RaPtCl6 (R-3m), +1.5% biaxial strain in the (0001) plane, other dimensions held; DFT (PBEsol); strong optical absorption onset E_onset at 10 μm⁻¹: 2.333 eV; reflectivity R(λ = 589 nm): 22.73 %; n(589 nm): 2.807; Im(ñ) at 589 nm: 0.194; n(193 nm): 1.885; Im(ñ) at 193 nm: 0.310
CoRuP2 (P21/m), +1% uniaxial strain along [010]; vdW-DF2; electronic DOS in a window of about ±0.2 eV centered on the Fermi energy: 0.327 states/eV per atom
Ag2HgSiS2Te2 (Aem2); DFT (PBEsol); strong optical absorption onset E_onset at 10 μm⁻¹: 1.664 eV; reflectivity R(λ = 589 nm): 35.55 %; n(589 nm): 3.600; Im(ñ) at 589 nm: 1.089; n(193 nm): 1.656; Im(ñ) at 193 nm: 1.867
Zr4HgC2Bi (P-6m2); SOGGA (remark: doubtful: it includes the strain energy of another functional's geometry); ΔHf: -0.7 eV atom⁻¹
perovskite CaTiO3 (Pnma); rigid-ion Morse (force field); bulk elastic modulus: 183 GPa; vs expt.: bulk modulus 181 GPa (orthorhombic perovskite, 300 K, high-pressure XRD equation of state)
Hg5STe4 (Imm2); DFT (PBEsol); crystal density: 7.873 g/cm^3; mean NN distance: 2.707 Å; a-axis lattice constant: 4.531 Å; lattice constant b: 22.64 Å; c: 6.354 Å; mean distance between the mercury site and the 4 closest atoms: 2.771 Å
LaPdAuSn2 (P4/nmm), +1.5% uniaxial strain along [110]; DFT (PBEsol); average volume per atom: 23 Å³ per atom
Ni2SiO4 spinel, at 10 GPa; PBEsol+SOC; magnetic moment: 0.6 μB per atom
In2SbSe (R-3m); DFT (PBEsol); electronic DOS in a window of about ±0.2 eV centered on the Fermi energy: 0.349 states/eV per atom; average Fermi velocity: 9.028 10⁵ m/s
KNiRhCl6 (P-31m); PBEsol+SOC; maximum local spin moment: 1.262 μB; highest atom-resolved orbital moment mL in absolute value: 0.118 μB
TaNb2W4Ti (R-3m); MACE-MPA-0 (machine-learned potential); single-crystal elastic constant C44: 103.1 GPa; ν_VRH: 0.354; polycrystalline longitudinal elastic wave velocity vl: 4.995 km/s; aggregate shear-wave velocity VS: 2.372 km/s; Debye temperature ΘD from the average sound velocity: 309.8 K
Mn3Cu2IrSi6 (C2/m); DFT (PBEsol); average volume per atom: 11 Å³ per atom
TaAu5 (P-62m); DFT (PBEsol); average volume per atom: 17 Å³ per atom
NaBe2Zn2P3 (C2/m), R-3m order with 67% unlike pairs; DFT (PBEsol); average volume per atom: 16 Å³ per atom
CdGaAsSe (R3m); GW (G₀W₀@r²SCAN); calculated band gap: 1.1 eV
Sr2LaNbO6 (C2/m); DFT (r2SCAN); bulk elastic modulus: 133 GPa
CuZn (Pmmn); DFT (PBEsol); bulk elastic modulus: 132 GPa; vs expt.: CuZn (Pm-3m): bulk modulus 116.1 GPa (298 K, adiabatic, from single-crystal elastic constants, ultrasonic)
Cu2GeO3 (Imm2); hybrid DFT (HSE06) (remark: doubtful: it relaxed to a cell whose proportions differ from the given one's by over 8%); calculated smallest direct gap: 1.351 eV
AuLi2 (Immm); DFT (r2SCAN) (remark: doubtful); average volume per atom: 15 Å³ per atom
CsNaLiSb (P21/m); DFT (PBEsol); mean distance between the sodium site and the 14 closest atoms: 3.837 Å
Yb2AgAuIn4 (Amm2), -3% uniaxial strain along [010]; MACE-MPA-0 (machine-learned potential); average volume per atom: 24 Å³ per atom
Sr2LaTaO6 (R-3); DD-r²SCANH; calculated band gap: 6.1 eV
C8H10P2 (P21/c), at 2 GPa; HSE06+D3(BJ) (remark: doubtful); average electron effective mass: 1.51 m_0
Sn7S6Te (R-3m); DFT (PBEsol); average volume per atom: 25 Å³ per atom